YScTaNbO8 (P2, no. 3) by SevenNet-0 (machine-learned potential) (remark: doubtful: the cell and its end members may not have kept one structure) => excess enthalpy over a mechanical mixture of P2 YScNb2O8 and P2 YScTa2O8 -0.715 meV per atom
delafossite AgInO2(11-20) surface, film thickness 6.6 Å by MACE-MPA-0 (machine-learned potential) => E_surf 0.77 J/m²
Rh2CoNiTi2Al2 (Cmmm) by GGA-PBE => electronic density of states near the Fermi level (within about 0.4 eV) 0.756 states/eV per atom, spin polarisation near the Fermi level 5.29 %
YScB2O6 (R-3, no. 148), neutral Y vacancy defect, 40 atoms/cell by HSE => calculated maximum gap around the Fermi energy 5.130 eV, calculated HOMO-LUMO gap 0.000 eV, net spin magnetisation per cell 3 μB, maximum spin magnetic moment on a single atom 0.342 μB
NaLaO2(11-20) surface (R-3m, no. 166), film thickness 7.2 Å by SCAN => ionization potential (IP) 3.86 eV
CaF2-type CoSi2, substitutional Al on the Si site, on 1 of 16 sublattice sites by GGA-PBEsol => lattice constant a 5.330 angstrom, mean distance between the dopant and its 4 nearest neighbours 2.359 angstrom, ΔV_atom/V_atom 0.997 %
RuCoSi2 (P21, no. 4) by GGA-PBEsol => electronic density of states near the Fermi level (within about 0.2 eV) 0.598 states/eV per atom, spin polarisation near the Fermi level -12.56 %, maximum spin magnetic moment on a single atom 0.555 μB
La2B4O8BrCl (P1, no. 1) by GGA-PBEsol => heat of formation -2.76 eV/atom
Zr3NbN4 (Cmmm, no. 65), neutral Zr vacancy defect (site 1 of 2), 32 atoms per supercell, pure elements as reference by r²SCAN+rVV10 (remark: doubtful: it includes the strain energy of another functional's geometry) => formation energy E_f 2.38 eV
TiWN (P3m1, no. 156) by PET-MAD-S 1.6 (machine-learned potential) => minimum optical phonon frequency ω_min at the Γ point (imaginary modes negative) 106.5 1/cm
Zr2TaC3 (Immm, no. 71) by PET-OMAD-S (machine-learned potential) => excess enthalpy over a mechanical mixture of Fm-3m TaC and Fm-3m ZrC -65.04 meV per atom
ScIn3Te4, (100) film, about 8 Å thick, with S for the outermost Te by PW91 => electron affinity 4.77 eV
GaAlPSb(11-20) surface (R3m, no. 160), film thickness 4.1 Å by GGA-PBEsol => ionization potential (IP) 5.41 eV
GaAl3N4 (Pm, no. 6), neutral N vacancy defect (site 1 of 4), 32 atoms/cell by HSE06@PBE => calculated maximum gap around the Fermi energy 2.902 eV, calculated HOMO-LUMO gap 0.804 eV, net spin magnetisation per cell 1 μB, maximum spin magnetic moment on a single atom 0.140 μB [measured: Al0.75Ga0.25N (alloy, wurtzite, P63mc): band gap 5.25 eV (film, 300 K, deep-UV photoluminescence)]
Hf2CN (P4/mmm, no. 123) by r²SCAN => incompressibility 265 GPa
WSnSe4 (P-6m2), Nb substituting for W, 1 in 4 by rev-vdW-DF2 => lattice constant a 3.553 angstrom, lattice parameter c 12.63 angstrom, mean distance between the dopant and its 6 nearest neighbours 2.637 angstrom, ΔV_atom/V_atom -0.415 %